InPdPtSc (F4̄3m, #216) (-1.2% equibiaxial strain in (111)) was studied in MACE-MPA-0 (machine-learned potential), where its mean atomic volume equals 17.6 Å³ per atom. Within GAM, CuGa₂SrZn (I4̄m2, #119) is found to have a calculated band-gap energy of 0.00 eV. Ag₃NbSe₃Te (R3m, #160) was studied in PET-OMAD-S (machine-learned potential), where its frequency of the lowest Γ-point optical mode (negative values denote imaginary frequencies) equals 42.21 cm^-1. Within HSE12, Ga₄NP₃ (Amm2, #38) is found to have a calculated band-gap energy of 0.22 eV. Within PBEsol, Al₃Sc₂Zn (R3̄m, #166) is found to have a formation energy per atom of -0.48 eV per atom. AlMoV₄ (P4/mmm, #123) was studied in vdW-DF3-opt1, where its mean atomic volume equals 13.7 Å³ per atom. Within PBEsol, O₅Ta₂ (Pmmn, #59) (-3% [010] uniaxial strain) is found to have an E_strain of 9.667 meV per atom and a uniaxial stress (tension positive) of -7.401 GPa. Within PBEsol, Al₃GaN₂P₂ (Cmm2, #35) is found to have a mean atomic volume of 14.9 Å³ per atom. S₂Sb₂Te (R3̄m, #166) (+0.75% equibiaxial strain in (0001)) was studied in r2SCAN+D3(BJ), where its lattice constant a equals 4.049 Å, its lattice constant c equals 28.47 Å, its mass density equals 5.363 g/cm3, its nearest-neighbor distance averaged over all atoms equals 2.779 Å, its shortest bond length from Sb to its first coordination sphere equals 2.691 Å and its d_max from Sb to its first coordination shell equals 2.691 Å. Br₅Rb₂STa (I4mm, #107) was studied in PBEsol, where its mean atomic volume equals 31.3 Å³ per atom. Within PBEsol, VTaNb (I4mm) is found to have a formation energy per atom of 0.04 eV per atom. KNbO₄Rb₂ (I4̄2m, #121) was studied in r²SCAN, where its second-order elastic constant C13 equals 28.58 GPa, its second-order elastic constant C33 equals 51.80 GPa, its second-order elastic constant C44 equals 7.04 GPa, its ν (Hill average) equals 0.388, its polycrystalline P-wave velocity equals 3.632 km/s and its aggregate shear-wave velocity VS equals 1.556 km/s. As₃Ga₇N₂P₂ (R3m, #160) was studied in PET-OMat-S (machine-learned potential), where its mean atomic volume equals 19.4 Å³ per atom. Within PBEsol0, Pb2HgZn3Te6 (P3m1) is found to have a calculated direct band gap of 1.757 eV. Within PBEsol, Al₂La₂Y (Cmmm, #65) is found to have a mass density of 4.796 g/cm3, a nearest-neighbor distance averaged over all atoms of 2.961 Å, a lattice constant a of 4.270 Å, a b lattice parameter of 15.40 Å, a lattice constant c of 4.430 Å and an average distance from the Y site to its 2 nearest neighbors of 3.101 Å. RhRu₅ (P6̄2m, #189) was studied in PET-MAD-S 1.6 (machine-learned potential), where its formation energy per atom equals 0.00 eV per atom. Within PBEsol, MoP (P-6m2) is found to have a second-order elastic constant C33 of 517.2 GPa, a second-order elastic constant C44 of 183.4 GPa, a ν (Hill average) of 0.247, a polycrystalline P-wave velocity of 7.608 km/s, an aggregate shear-wave velocity VS of 4.411 km/s and an elastic Debye temperature θD of 602.5 K. Measurements on it find a Debye temperature of 573 K (hexagonal WC-type, single crystal, calorimetric, specific heat). Within r²SCAN, As₂Ga₄InP₃ (R3m, #160) is found to have a frequency of the lowest Γ-point optical mode (negative values denote imaginary frequencies) of 45.91 cm^-1. As₂BeMgP₂Sn₂ (P1, #1) (+2% equibiaxial strain in (001)) was studied in r²SCAN, where its mean atomic volume equals 24.0 Å³ per atom. AsBePSn (I2₁2₁2₁, #24) was studied in r²SCAN, where its electron effective mass equals 0.32 m_0. As₂B₃InN₂ (P3m1, #156) was studied in PET-MAD-S 1.6 (machine-learned potential), where its mean atomic volume equals 12.4 Å³ per atom. Within r2SCAN+rVV10, HfSe₂Te₂Ti (Pm, #6) (+1% equibiaxial strain in (100)) is found to have an average DOS within approximately ±0.2 eV of the Fermi level of 0.281 states/eV per atom, an E_strain of 1.805 meV per atom and a ⟨σ∥⟩ (tension positive) of 1.136 GPa. Within HSE06, AgPd₄Y (F4̄3m, #216) (remark: without LO-TO splitting) is found to have a maximum zone-center phonon frequency (no LO-TO splitting) of 293 cm^-1. Within PBEsol, O₆SeSnZn (P312, #149) is found to have a second-order elastic constant C33 of 174.4 GPa, a second-order elastic constant C44 of 24.36 GPa, a ν (Hill average) of 0.355, a polycrystalline P-wave velocity of 5.718 km/s, an aggregate shear-wave velocity VS of 2.713 km/s and an elastic Debye temperature θD of 408.1 K.